Compound  Space group  Case  Theory  V/N [Å³ per atom]  observed
Li₃Tl  Fm-3m  at 1.5 GPa  PET-OMAD-S (machine-learned potential)  16.9  Li3Tl (Fm-3m) at ambient pressure: volume 18.55 Å³/atom (diffraction)
rhombohedral PbZrO₃  R3m  -  rMS-RPBEl  15.1  PbZrO3 (Pbam): volume 14.25 Å³/atom (300 K, diffraction)